First-principles data

* ZnAu<sub>8</sub>Cu<sub>2</sub> in C2/m: DFT (r2SCAN) V<sub>zz</sub> at the Cu nucleus -0.68 ×10²¹ V/m², η<sub>Q</sub>(Cu) 0.16, Cu quadrupolar coupling magnitude 3.59 MHz, Cu NQR frequency ν<sub>NQR</sub> (highest line) 1.80 MHz, V<sub>zz</sub> at the Zn nucleus -2.28 ×10²¹ V/m², η<sub>Q</sub>(Zn) 0.43
* InAuTi in P6<sub>3</sub>/mmc: DFT (r2SCAN) wavelength at the reflectance minimum 420 nm, reflectivity at the dip 43 %
* Y4AlSb in F-43m: DFT (r2SCAN) interstitial electron count per f.u. 0.03
* U<sub>2</sub>PaO<sub>6</sub> in Immm: r²SCAN+U magnitude of the spin contribution to the uranium magnetic moment in the presence of SOC 1.87 Bohr magnetons
* Ca2Pd7Si4 in Pmn21: DFT (r2SCAN) mean atoms-in-molecules (AIM) basin volume for Ca 13.2 Å^3, mean atoms-in-molecules (AIM) basin volume for Pd 19.1 Å^3, mean atoms-in-molecules (AIM) basin volume for Si 14.4 Å^3
* IrLaSb<sub>2</sub> in Cmmm: r²SCAN+rVV10 C<sub>11</sub> 195 GPa, C<sub>12</sub> 37.3 GPa, C<sub>13</sub> 30.8 GPa, C<sub>22</sub> 127 GPa, C<sub>23</sub> 97.7 GPa, C<sub>33</sub> 240 GPa
* Ag<sub>3</sub>CaF<sub>6</sub> in Cmmm: DFT (r2SCAN) m*<sub>DOS</sub> (electrons) 19 m₀, N<sub>C</sub> (300 K) 2e+21 cm^-3, gap to the next-higher conduction band in the same spin channel 1.56 eV, hole mass 14 m₀, density of states effective mass of holes 12 m₀, effective valence band density of states (300 K) 1e+21 cm^-3
* C<sub>3</sub>H<sub>5</sub>N<sub>3</sub>O<sub>2</sub> in Pna2<sub>1</sub>: r²SCAN+rVV10 average volume per atom 8.9 Å3/atom [experiment: volume 9.62 Å³/atom (296 K, diffraction)]
* RbCO<sub>2</sub>N<sub>4</sub> in C2/c: DFT (r2SCAN) bulk modulus B 21 GPa
* Y2HfS5 in Cmcm: r²SCAN+rVV10 ΔE(VB1–VB2) 0.56 eV
* AuPt<sub>9</sub>Fe<sub>2</sub> in P4/mmm: DFT (r2SCAN) PDOS(E<sub>F</sub>) of iron 3d orbitals per eV per atom of Fe 0.34, PDOS(E<sub>F</sub>) of platinum 5d orbitals per eV per atom of Pt 0.73, PDOS(E<sub>F</sub>) of gold 5d orbitals per eV per atom of Au 0.27
* AlB2-type HfB<sub>2</sub> in P6/mmm: DFT (r2SCAN) n(Hf 5d) per atom summed over filled states 3.0, occupied Hf 5d band centre relative to E<sub>F</sub> -4.35 eV, n(B 2p) per atom summed over filled states 2.5, occupied B 2p band centre relative to E<sub>F</sub> -5.41 eV
* Cu3P8S6Cl3 in Pnma: DFT (r2SCAN) hole effective mass along the b axis 0.97 m₀, hole effective mass along the c axis 2.1 m₀, hole effective mass along the a axis 2.3 m₀
* RhY<sub>2</sub>P in Amm2: DFT (r2SCAN) reflectivity at 450 nm 46 %, reflectivity at 550 nm 47 %, reflectivity at 633 nm 46 %, reflectivity at 650 nm 46 %
* UGaCl<sub>6</sub> in C2/m: r²SCAN+rVV10 shifted to the HSE06 gap calculated absorption onset relative to the band gap 0.04 eV, direct absorption onset at α = 10 μm⁻¹ 2.45 eV, α at 589 nm (direct transitions only) 0.00 per μm, ideal solar cell efficiency η (thickness L = 0.5 μm, direct absorption) 16.4 %
* AuLiO<sub>2</sub> in I4<sub>1</sub>22: hybrid DFT (HSE06) calculated E<sub>g</sub> 3.24 eV
* Ta<sub>4</sub>Li<sub>2</sub>O<sub>11</sub> in R-3c: DFT (r2SCAN) shear modulus G 52.7 GPa, Young's modulus E 143 GPa, Poisson ratio 0.36, calculated density 7.43 g cm⁻³, bulk modulus under hydrostatic loading 170 GPa, elastic anisotropy (universal index) 4.2
* SnGa<sub>6</sub>In<sub>8</sub> in R-3: DFT (r2SCAN) unscreened intraband plasma energy 5.79 eV, lowest of the three principal unscreened plasma energies 5.53 eV, position of the lowest plasmon resonance 11.99 eV, plasmonic quality factor −ε<sub>1</sub>/ε<sub>2</sub> at 633 nm 1.6, solar absorptance of an opaque sample 15 %, visible light transmittance of a 10 nm film 12 %
* Ag<sub>2</sub>Na<sub>3</sub>SbO<sub>6</sub> in C2/m: DFT (r2SCAN) mean atoms-in-molecules (AIM) basin volume for Na 8.1 Å^3, mean atoms-in-molecules (AIM) basin volume for Ag 16.1 Å^3, mean atoms-in-molecules (AIM) basin volume for Sb 9.2 Å^3, mean atoms-in-molecules (AIM) basin volume for O 14.2 Å^3
* AuK<sub>2</sub>P in Cmcm: r²SCAN+rVV10 mean atoms-in-molecules (AIM) basin volume for K 21.8 Å^3, mean atoms-in-molecules (AIM) basin volume for Au 31.1 Å^3, mean atoms-in-molecules (AIM) basin volume for P 34.1 Å^3
* CaK<sub>2</sub>H<sub>4</sub> in I4/mmm: r²SCAN shifted to the HSE06 gap direct absorption onset at α = 1 μm⁻¹ 4.64 eV, calculated absorption onset relative to the band gap 0.08 eV, direct absorption onset at α = 10 μm⁻¹ 4.69 eV, α at 589 nm (direct transitions only) 0.00 per μm, ideal solar cell efficiency η (thickness L = 0.5 μm, direct absorption) 0.0 %
* Sn<sub>2</sub>BaCl<sub>6</sub> in C2/m: r²SCAN+rVV10 distance to the convex hull 49 meV atom⁻¹, energy of cohesion 3.67 eV/atom, calculated density 3.63 g cm⁻³, formation energy with SOC -1.767 eV/atom
* ordered Sr<sub>0.25</sub>Ca<sub>0.75</sub>Se in P4/mmm: r²SCAN+rVV10 C<sub>11</sub> 95.7 GPa, C<sub>12</sub> 41.2 GPa, C<sub>13</sub> 17.9 GPa, C<sub>33</sub> 120 GPa, C<sub>44</sub> 27.4 GPa, C<sub>66</sub> 50.7 GPa
* AlV<sub>14</sub> in P4<sub>2</sub>/mnm: DFT (r2SCAN) first-neighbor distance r(V–V) 2.33 Å, nearest-neighbour V–Al distance 2.55 Å